Calculated properties

Ge by DFT (r2SCAN) => cell volume per atom 23 Å³ per atom [measured: volume = 22.63 Å³/atom (298 K, diffraction)]
alpha-cristobalite GeO₂ (space group P4₁2₁2) by DFT-PBE => cell volume per atom 16 Å³ per atom [measured: GeO2 (P42/mnm): volume = 9.26 Å³/atom (diffraction)]
NiCu₅ (space group C2/m) by DFT-PBE => cell volume per atom 12 Å³ per atom
LaYLuScO₆ (space group R3) by DFT-PBEsol => cell volume per atom 16 Å³ per atom
LuGaO₃ (space group C2/m) by DFT (r2SCAN) => cell volume per atom 13 Å³ per atom
PtPdSi₂ (space group Pmc2₁) by DFT-PBE => cell volume per atom 15 Å³ per atom
CdSb (space group Pbca) by DFT-PBE => cell volume per atom 30 Å³ per atom [measured: volume = 28.46 Å³/atom (diffraction)]
Lu2FeNi3B4C2 (space group C222) by DFT (LDA) => cell volume per atom 10 Å³ per atom